- GeMo (space group P4/nmm): PET-OMAD-S (machine-learned potential) average volume per atom 14.9 Å^3/atom
- LiBaTlSb2 (space group I-4m2): PBEsol average volume per atom 30.0 Å^3/atom
- pentacopper silicide (space group P-62m): PBEsol (remark: without LO-TO splitting) highest-frequency Γ mode without LO–TO splitting 298 cm^-1
- Cd4MgS4Se (space group R3m), +1.6% (11-20) biaxial strain: PBEsol average volume per atom 25.3 Å^3/atom
- Hf2N6NbV3 (space group P-6m2): PET-OMAD-S (machine-learned potential) elastic modulus C44 109.6 GPa, νH 0.287, longitudinal sound velocity vl (polycrystalline) 6.951 km/s, shear sound speed (polycrystalline) 3.800 km/s, elastic-constant Debye temperature TD 591.6 K
- Ba3Zr2PbO9 (space group P-3m1), -0.75% biaxial strain in the (0001) plane: PBEsol lowest Γ-point phonon frequency excluding acoustic modes (imaginary reported as negative) 19.40 cm^-1, average ε∞ 5.075, direction-averaged n(0) 2.253, refractive index difference ne − no 0.007
- Ag2MgSe4Si (space group I-42m): TM average volume per atom 24.7 Å^3/atom
- MgPb2S2Se2Sn (space group P2/m): BLYP directionally averaged hole effective mass (harmonic mean) 0.100 m_e
- AlCu2Ni (space group P4/mmm): r2SCAN phonon-limited basal-plane resistivity at room temperature 6.197 micro-ohm cm, ρc (phonon-limited, 300 K) 9.076 micro-ohm cm, λe-ph 0.230, electron mean free path at room temperature 12.87 nm
- TiPtS2Se2 (space group P3m1): r²SCAN+D3(BJ) a-axis length 3.556 Å, lattice parameter c 11.29 Å, density 6.246 g cm⁻³, nearest-neighbor distance averaged over all atoms 2.449 Å, d_min(Se–first shell) 2.471 Å, maximum first-shell Se–neighbour separation r_max 2.578 Å
- AsIRa2 (space group R-3m), -2% uniaxial deformation along [11-20]: PET-MAD-S 1.6 (machine-learned potential) average volume per atom 46.9 Å^3/atom
- BeHgTe3Zn (space group Cc): PBEsol shear sound speed (polycrystalline) 1.913 km/s, elastic-constant Debye temperature TD 210.4 K
- Sc2Se2Te (space group Immm), +1.5% (100) biaxial strain, out-of-plane dimension fixed: r²SCAN+rVV10 calculated E_gap 1.05 eV
- Al4AsGaSb4 (space group R3m), +3% (0001) biaxial strain, out-of-plane dimension fixed: PBEsol elastic strain energy 19.29 meV per atom, direction-averaged in-plane stress σip (positive for tension) 3.467 GPa
- Hf2PdPt (space group Cmmm): MACE-MPA-0 (machine-learned potential) average volume per atom 18.4 Å^3/atom
- 9R-barium ruthenium trioxide: PET-MAD-S 1.6 (machine-learned potential) average volume per atom 13.7 Å^3/atom; vs expt.: volume 13.78 Å³/atom (diffraction)